DFT results

Formula & Symmetry & System & experiment & Functional & Remark & Volume per atom [Å³ per atom] \\
\hline
Zr$_2$Co$_2$Ag & Immm & - & - & PET-OMat-S (machine-learned potential) & - & 16.6 \\
Ti$_6$Nb$_3$NiPd$_2$ & Cmmm & - & - & DFT (PBEsol) & doubtful: it relaxed to a cell whose proportions differ from the given one's by over 8% & 15.6 \\
Au$_3$Sn$_6$BiSb$_2$ & C2/m & - & - & HISS & - & 25.7 \\
TaWAs$_2$ & Imm2 & - & - & optPBE-vdW & - & 17.3 \\
ZrRuNiIn & F$\bar{4}$3m & - & - & r²SCAN+rVV10 & - & 16.1 \\
Al$_5$Bi$_2$AsSe$_3$ & Pmm2 & - & - & HSE12s+SOC & - & 28.1 \\
ScGaN2 & C2/m & - & - & DFT (r2SCAN) & - & 10.5 \\
TiSi3C4 & P-4m2 & - & - & SevenNet-0 (machine-learned potential) & - & 11.1 \\
HfZr2Co3Zn3In3 & Imm2 & - & - & HSEsol & - & 15.5 \\
TiWCu & P4/nmm & (110) plane strained biaxially by +2.4% & - & DFT (PBEsol) & - & 14.7 \\
YHfPt$_4$Ga$_2$ & P$\bar{6}$m2 & - & - & DFT (PBEsol) & - & 17.6 \\
LiSc$_2$TaO$_6$ & R3 & (0001) plane strained biaxially by +2.25% & - & hybrid DFT (HSE06) & - & 11.9 \\
BaRh$_2$GeP & Fmm2 & - & - & r²SCAN+SOC & - & 20.8 \\
Hg$_2$Zn$_3$SSe$_4$ & R3m & (11$\bar{2}$0) plane strained biaxially by +2.4% & - & PET-OMAD-S (machine-learned potential) & - & 24.8 \\
Sc$_6$O & P$\bar{3}$1m & uniaxial [0001] strain of -3% & - & hybrid DFT (HSE06) & - & 20.7 \\
Mg$_2$SeTe & P3m1 & - & - & PET-OMAD-S (machine-learned potential) & - & 29.6 \\
CsInRuH$_6$ & P312 & - & - & hybrid DFT (HSE06) & - & 14.5 \\
delafossite PdCoO2 & R-3m & +1.5% uniaxial strain along [0001] & - & HSE12s & - & 10.1 \\
In$_2$O$_3$ & Pbcn & uniaxial [010] strain of +1.5% & unstrained In2O3 (R-3c): volume 12.61 Å³/atom (diffraction) & DFT (r2SCAN) & - & 12.4 \\
Ba$_2$SrCa & Imm2 & - & - & DFT (PBEsol) & - & 51.3 \\
LaGdY$_2$Bi$_2$ & C2/m & - & - & DFT (r2SCAN) & - & 30.6 \\
ScZr$_2$N$_3$ & C2/m & - & - & DFT (r2SCAN) & - & 11.8 \\
c-BP & - & - & volume 11.68 Å³/atom (diffraction) & r²SCAN+rVV10 & - & 11.6 \\
Ta$_2$NbAsN$_2$ & Amm2 & - & - & HSE12s & - & 12.7 \\
WMo$_2$S$_5$Se & P3m1 & - & - & vdW-DF2 & - & 20.5 \\
Ti$_2$W$_3$ & R$\bar{3}$m & - & - & SG4 & - & 15.7 \\
TiWSi & I4mm & - & - & hybrid DFT (HSE06) & - & 14.8 \\
Cs$_2$AcLaS$_4$ & P2/m & - & - & DFT (PBEsol) & - & 32.7 \\
CoV & P4/mmm & - & - & PET-OMat-S (machine-learned potential) & - & 11.7 \\
LiAgZnGeTe$_4$ & I$\bar{4}$ & - & - & PBEsol+U & - & 29.0 \\
hexagonal HfB$_2$ & - & - & volume 9.90 Å³/atom (diffraction) & rVV10 & - & 10.0 \\
Ti$_4$Pt & R$\bar{3}$m & - & - & hybrid DFT (HSE06) & - & 16.0 \\